WC predicts that C40 TaSi<sub>2</sub> [P6<sub>4</sub>22] has a volume of 14.4 Å^3/atom. Experimentally, it has a volume of 14.47 Å³/atom (diffraction).